Computed values

intermetallic Mg₄ScZn₅ in P4/mmm, (110) facet, 9.2 Å film by GAM (remark: doubtful: it includes the strain energy of another functional's geometry) => E_surf 1.0 J/m²
VHfTaC₃ (vanadium hafnium tantalum carbide) in I4mm, (100) facet, 6.3 Å film by r2SCAN+rVV10 => E_surf 3.6 J/m²
intermetallic NbMnRuIr in F4̄3m, (110) facet, 8.7 Å film by GGA-PBEsol => E_surf 2.5 J/m²
intermetallic Pd₂Cu₂Sn in C2/m, (100) facet, 12.6 Å film by HSE => calculated Eg 0.0 eV
MoWS₃Se in Pmc2₁ by rVV10 => calculated largest energy gap near the Fermi level 0.840 eV, calculated highest occupied to lowest unoccupied eigenvalue gap 0.840 eV
intermetallic Pd₈Cu₃ in C2/m by PET-OMat-S (machine-learned potential) => ΔEf -0.1 eV/atom
Rb2TcF6 in P-3m1 by r²SCAN => lattice constant a 5.954 angstrom, cell length c 4.757 angstrom; vs observed: a = 5.949, c = 4.759 Å (200 K, diffraction)
Pb₅Sn₂S₇ (lead tin sulfide) in P1̄, (010) facet, 13.0 Å film by SOGGA => conduction band minimum below the vacuum level 3.5 eV
CdZn₅S₆ (cadmium zinc sulfide) in Cm, neutral antisite Zn on the Cd sublattice, 48-atom cell, from the pure elements by GGA-PBEsol => E_f -0.5 eV
Cd₃Hg₂Te₅ (cadmium mercury telluride) in Cm, substitutional S impurity at the Te site (next to 4 Cd), 1 in 15 by HSE (remark: doubtful: it includes the strain energy of another functional's geometry) => substitutional energy -0.1 eV
GaBiTe₂ (gallium bismuth telluride) in R3̄m, substitutional P impurity at the Te site, 1 in 14 by GGA-PBEsol (remark: doubtful) => substitutional energy 0.4 eV
A15 PdV₃, substitutional Nb impurity at the vanadium site, 1 in 24 by MACE-MPA-0 (machine-learned potential) => substitutional energy 0.1 eV
Sc₅Co₂As (scandium cobalt arsenide) in Fmmm, substitutional Ge impurity at the As site, 1 in 4 by r²SCAN => lattice constant a 9.370 angstrom, cell length b 9.366 angstrom, cell length c 13.67 angstrom, average nearest-neighbor distance at the 8-coordinate dopant site 2.889 angstrom, change in cell volume per atom 1.171 %
intermetallic HfZr₂Co₃ in P3̄m1, substitutional Sc impurity at the Zr site (site 1 of 3), 1 in 12 by r²SCAN => DOS near EF (about ±0.4 eV) 0.503 states/eV per atom, spin polarisation in the vicinity of the Fermi level 58.20 %, net μ_spin per cell 16.56 μ_B, largest atomic spin magnetic moment 1.462 μ_B
Co₃CrTe₄Br₄ in P1 by rVV10 => mean atomic volume 24 Å³/atom
PoGa2Se4 in I4/m by HSE => calculated Eg 2.2 eV